{"compound": "ordered Cd0.5Hg0.5S0.25Te0.75", "space_group": "Cm, #8", "system": "(010) slab, 4.5 Å thick", "method": "HISS", "ionization potential (IP) [eV]": 6.05}
{"compound": "Cd4SSe2Te", "space_group": "I-42m", "system": "(100) surface, 6.1 Å film", "method": "hybrid DFT (HSE06)", "ionization potential (IP) [eV]": 6.51}
{"compound": "zinc-blende BePo", "space_group": "F-43m", "system": "(110) surface, 10.3 Å film", "method": "LAK", "ionization potential (IP) [eV]": 4.79}
{"compound": "Ga2BAs2Sb", "space_group": "Imm2, #44", "system": "(100) slab, 9.7 Å thick", "method": "DFT (PBEsol)", "ionization potential (IP) [eV]": 5.06}
{"compound": "In2Al3P4Sb", "space_group": "R3m", "system": "(11-20) surface, 6.1 Å film", "method": "DFT-LDA", "ionization potential (IP) [eV]": 5.12}
{"compound": "YBiO2I2", "space_group": "P4mm, #99", "system": "ultrathin sheet, 2-layer-thick film", "method": "HSEsol", "remark": "doubtful", "ionization potential (IP) [eV]": 6.81}
{"compound": "ThNI", "space_group": "P4/nmm, #129", "system": "ultrathin sheet, 2-layer-thick film", "method": "HSE06+D3(BJ)", "ionization potential (IP) [eV]": 6.58}
{"compound": "RbCl2F", "space_group": "P4/mmm, #123", "system": "(110) slab, 16.8 Å thick", "method": "EV93", "ionization potential (IP) [eV]": 5.93}
{"compound": "In2O3", "space_group": "Pbcn, #60", "system": "(010) slab, 11.1 Å thick", "lab value": "In2O3 (Ia-3): ionisation energy = 8.15 eV", "method": "DFT (r2SCAN)", "ionization potential (IP) [eV]": 6.59}
{"compound": "GeS", "space_group": "P3m1, #156", "system": "ultrathin sheet, 1-layer-thick film", "lab value": "GeS (orthorhombic layered, Pnma): ionisation energy = 5.74 eV (XPS)", "method": "r²SCAN+rVV10", "remark": "doubtful", "ionization potential (IP) [eV]": 6.75}
{"compound": "BaZnTiSe4", "space_group": "P4/nbm, #125", "system": "(101) slab, 9.6 Å thick", "method": "DFT (r2SCAN)", "ionization potential (IP) [eV]": 5.35}
{"compound": "MgCuAs", "space_group": "P3m1, #156", "system": "(11-20) slab, 4.1 Å thick", "method": "DFT (r2SCAN)", "ionization potential (IP) [eV]": 4.78}
{"compound": "In2GaP2As", "space_group": "I-4m2, #119", "system": "(100) slab, 8.2 Å thick", "method": "PBEsol+D3(BJ)", "ionization potential (IP) [eV]": 5.03}
{"compound": "RbLi2F3", "space_group": "Immm, #71", "system": "(100) slab, 7.7 Å thick", "method": "HISS", "ionization potential (IP) [eV]": 9.17}
{"compound": "Bi2S2Se", "system": "As replacing Se (As(Se)) in a sheet, substitution level 1/7", "method": "hybrid DFT (HSE06)", "ionization potential (IP) [eV]": 6.64}
{"compound": "BeTlCl3", "space_group": "C2/m", "system": "(110) surface, 13.5 Å film", "method": "DFT-LDA", "ionization potential (IP) [eV]": 6.85}
{"compound": "KNbO3", "space_group": "R-3, #148", "system": "(10-11) slab, 9.1 Å thick", "method": "HSEsol", "ionization potential (IP) [eV]": 6.97}
{"compound": "Hf3S2SeTe3", "system": "ultrathin sheet", "method": "r²SCAN+D3(BJ)", "ionization potential (IP) [eV]": 4.90}
{"compound": "ordered Ga0.2Al0.8P0.2As0.8", "space_group": "Cm, #8", "system": "(010) slab, 8.0 Å thick", "method": "rSCAN", "ionization potential (IP) [eV]": 5.70}
{"compound": "Te2Se", "system": "neutral Te vacancy (6-fold site) in a sheet, 48-atom cell", "method": "DFT (PBEsol)", "remark": "doubtful", "ionization potential (IP) [eV]": 5.48}
{"compound": "ordered InSe0.75S0.25", "system": "ultrathin sheet", "method": "HISS", "remark": "doubtful", "ionization potential (IP) [eV]": 6.87}
{"compound": "BiSbTe3", "space_group": "R3m, #160", "system": "ultrathin sheet, 1-layer-thick film", "method": "rev-vdW-DF2", "ionization potential (IP) [eV]": 5.30}
{"compound": "Sr2Cu2ZnO2Se2", "space_group": "I4/mmm", "system": "(100) surface, 6.0 Å film", "method": "DFT (r2SCAN)", "ionization potential (IP) [eV]": 3.45}
{"compound": "SiBiTe3", "system": "ultrathin sheet", "method": "v2-sregTM", "ionization potential (IP) [eV]": 5.51}